First-principles data

crystal & symmetry & system & method & result & experiment \\
\hline
SrCsBr3 & Pnma, orthorhombic & - & r2SCAN+rVV10 & magnetic moment per atom 0.00 μB per atom & - \\
Ca2DySi3 & Pnma & - & r²SCAN & cell volume per atom 22.8 A^3/atom & - \\
GaN: GaN with 1 C and 1 Mg added, and 2 Ga and 1 N removed, in charge state −2, structure 14e34b & - & - & PBEsol & E − E_initial 1.06 eV & - \\
diaspore (AlO2H) & - & - & r²SCAN & ρ 3.38 g/cm³; energy above the convex hull of competing phases -22 meV per atom; E_coh 5.40 eV per atom & density 3.44 g/cm³ (diaspore, printed as specific gravity) \\
VBeRbO4 & F-43m, cubic & - & r²SCAN & cell volume per atom 16.0 A^3/atom & - \\
Rh(111) at −2% strain, 220 °C & - & - & RPBE & d-band centre position Ed -1.91 eV; lowest swap energy with the first subsurface layer 0.00 eV; E_ads(CO) -1.58 eV & - \\
Co2LuSi2 & I4/mmm, tetragonal & - & r²SCAN & cell volume per atom 13.9 A^3/atom & - \\
Zr7Pd13 & C2/m & interstitial H & r²SCAN & binding energy Eb of one inserted H atom 0.39 eV; relaxation volume Ω_rel of an interstitial hydrogen atom 3.9 Å³; change in total magnetization of the cell upon insertion of one H atom 0.00 μ_B & - \\
Pd4Sb & I4/m, tetragonal & (121) facet & RPBE & DFT-RPBE adsorption energy E_ads of O 1.74 eV; OH adsorption energy using the revised PBE functional of Hammer, Hansen and Nørskov 0.85 eV; energy of adsorption of O minus that of OH using the Hammer–Hansen–Nørskov revised PBE (RPBE) functional 0.89 eV & - \\
Rb3BrCl2 & P4/mmm, tetragonal & - & PBEsol's harmonic phonons & zero-point renormalization of the band gap at fixed lattice parameters -269 meV; phonon-induced band gap shift at 300 K excluding thermal expansion -636 meV & - \\
Ni3Cu2Sb6 & P-3m1 & - & r²SCAN & ρ 8.23 g/cm³; E_coh 3.46 eV per atom; density of states at the Fermi level 0.534 per eV per atom & - \\
Y2LaO3Br3 & C2/m, monoclinic & - & r²SCAN & cell volume per atom 22.8 A^3/atom & - \\
Pb2Pd & P-3m1, trigonal & - & r²SCAN & formation energy per atom -0.15 eV per atom & - \\
CsCl-type RuSi & - & - & r2SCAN+rVV10 & formation energy per atom -0.67 eV per atom & RuSi (phase not stated): formation enthalpy -15.9 kcal/mol, or -0.345 eV/atom (298 K) \\
InMgCl3 & R-3, rhombohedral & - & G0W0 from r2SCAN & calculated G0W0 band gap 4.85 eV & - \\
Tl2SnCl6 & Fm-3m & - & r2SCAN+rVV10 & cell volume per atom 26.7 A^3/atom & volume 27.53 Å³/atom (diffraction) \\